DFT results

According to HSE06+D3, a 2D slab of ScPoBr (Pmmn) (1 layer) has a calculated smallest direct gap of 1.170 eV.
At the HISS level, the (0 0 1) GaVO4 surface (C2/m) (12.4 Å film) shows a calculated smallest direct gap of 4.337 eV.
At the HSE06 hybrid DFT level, BaYAgSe3 (Cmcm) shows a calculated smallest direct gap of 2.392 eV.
According to r2SCAN+rVV10, the (11-20) BaGeOsO6 surface (P312) (10.3 Å film) has a calculated smallest direct gap of 0.753 eV.
According to HSE06+D3, a 2D slab of LaFAt2 (R3m) (3 layers) has a calculated smallest direct gap of 3.114 eV.
According to WC, the (11-20) KBaSb surface (P63/mmc) (6.0 Å film) (remark: doubtful: the gap is so narrow that the bands may be crossed or inverted) has a calculated smallest direct gap of 0.097 eV.
At the r2SCAN meta-GGA level, the (0 1 0) ordered PbS0.6Te0.4 surface (R-3m) (8.7 Å film) shows a calculated smallest direct gap of 1.499 eV.
According to DFT (PBEsol), the (1 1 0) MgLa2O4 surface (Cmce) (12.5 Å film) has a calculated smallest direct gap of 3.335 eV.
According to HSE06+D3, ordered MoSe1.5Te0.5 (C2/m) has a calculated smallest direct gap of 1.624 eV. Measurements on MoSe1.5Te0.5 (alloy, P63/mmc) find an optical gap of 1.42 eV (1 layer, photoluminescence peak).
According to GW (G₀W₀@PBEsol), the (0 0 1) ordered Cs0.5Li0.5I surface (P4/nmm) (10.5 Å film) has a calculated smallest direct gap of 6.133 eV.
According to r2SCAN+D4, Zn2GaNO2 (Cmc21) has a calculated smallest direct gap of 1.604 eV.
At the HSE06 hybrid DFT level, the (11-20) surface of BaSrTe2 (R3m) (11.7 Å film) shows a calculated smallest direct gap of 2.590 eV.
According to HSE06 hybrid DFT, the (1 0 0) SrAg2Te2 surface (I4/mmm) (4.2 Å film) has a calculated smallest direct gap of 1.030 eV.
At the optB86b-vdW level, Ta2RuNiSi2 (R3m) shows a calculated smallest direct gap of 0.708 eV.
At the r2SCAN meta-GGA level, the (0 1 0) KGeF2Cl surface (P21/m) (8.8 Å film) shows a calculated smallest direct gap of 4.158 eV.
According to HSE06 hybrid DFT, ordered YSc1.5Ga0.5N3 (C2/m) has a calculated smallest direct gap of 1.599 eV.
According to sX-LDA, a 2D slab of Ge2Si10H3 (with Cl for the outermost H) has a calculated smallest direct gap of 1.269 eV.
At the DFT (PBEsol) level, Ca2PbBr6 (P-31m) shows a calculated smallest direct gap of 3.637 eV.
According to DFT-LDA, Sr2OTe (Cmcm) has a calculated smallest direct gap of 1.289 eV.
At the r2SCAN meta-GGA level, the (11-20) surface of In3Ga2As4Sb (R3m) (8.5 Å film) shows a calculated smallest direct gap of 1.229 eV.
According to BEEF-vdW, the (0 1 0) HgZn2O3 surface (Fdd2) (5.1 Å film) has a calculated smallest direct gap of 1.733 eV.
According to HSE06 hybrid DFT, a (0001) film of Co2Se3 (about 10 Å thick) (remark: doubtful: the cell's symmetry or starting geometry may have kept it from a lower structure) has a calculated smallest direct gap of 0.520 eV.
At the HISS level, the (0 1 0) Ag2AuGaF6 surface (C2/m) (12.8 Å film) shows a calculated smallest direct gap of 3.975 eV.
According to DFT (PBEsol), the (0 1 0) BaAgBiSe3 surface (P21/m) (4.3 Å film) has a calculated smallest direct gap of 1.680 eV.